## NbFe4 (I4/mmm)
r²SCAN+SOC results
density of states within about 0.2 eV of the Fermi energy: 0.717 states/eV per atom
highest spin moment of any atom: 2.786 μ_B
highest atom-resolved orbital moment mL in absolute value: 0.043 μ_B

## ordered Sn0.2Ge0.8 (R3m)
DFT-HSE06 results
density of states within about 0.2 eV of the Fermi energy: 0.020 states/eV per atom

## RhAgCu4 (P4/mmm)
DFT (LDA) results
density of states within about 0.2 eV of the Fermi energy: 0.688 states/eV per atom

## Ta (Im-3m), -1.2% uniaxial strain along [111]
DFT-r2SCAN results
density of states within about 0.2 eV of the Fermi energy: 1.273 states/eV per atom
average vF: 6.155 10⁵ m/s
isotropically averaged Drude plasma energy: 8.878 eV
in-plane Drude plasma frequency: 8.865 eV
Drude plasma energy ħω_p along the c axis: 8.904 eV
product of resistivity and electron mean free path, averaged over directions: 4.321 10⁻¹⁶ Ω m²
measured: unstrained Ta (Im-3m): plasma energy 7.2 eV (295 K, Drude fit), plasma energy 6.2 eV

## Na3HgF6 (R3), at 4 gigapascals
vdW-DF-cx results
remark: doubtful: the average over energy may be far from the value at the Fermi level itself, and can even change the other way
density of states within about 0.2 eV of the Fermi energy: 1.000 states/eV per atom

## CdSc2ZrO (P4/mmm)
HISS results
density of states within about 0.2 eV of the Fermi energy: 0.463 states/eV per atom

## ordered Zr1.5Ti1.5C2 (C2)
DFT-HSE06 results
density of states within about 0.2 eV of the Fermi energy: 0.428 states/eV per atom

## MnTeF (P3m1)
LDA (VWN) results
remark: not the ground state
density of states within about 0.2 eV of the Fermi energy: 0.382 states/eV per atom
average vF: 4.907 10⁵ m/s
degree of spin polarisation around EF: 45.05 %
highest spin moment of any atom: 3.942 μ_B

## NbW4Mo (C2/m)
LAK results
density of states within about 0.2 eV of the Fermi energy: 0.344 states/eV per atom

## NiAs-type titanium(II) sulfide, -2.4% equibiaxial strain in (10-10), other strain components zero
DFT-HSE06 results
remark: doubtful: the average over energy may be far from the value at the Fermi level itself, and can even change the other way
density of states within about 0.2 eV of the Fermi energy: 0.324 states/eV per atom

## W2IrPt (P4/mmm)
DFT-PBEsol results
density of states within about 0.2 eV of the Fermi energy: 0.509 states/eV per atom
average vF: 5.416 10⁵ m/s
arithmetic mean of the Voigt and Reuss shear moduli: 198.8 GPa
Young's modulus (Voigt–Reuss–Hill average): 501.2 GPa
C11: 510.9 GPa
C12: 315.4 GPa

## Co4Cu5 (I4/mmm)
DFT-HSE06 results
density of states within about 0.2 eV of the Fermi energy: 0.277 states/eV per atom
degree of spin polarisation around EF: -13.40 %
highest spin moment of any atom: 2.045 μ_B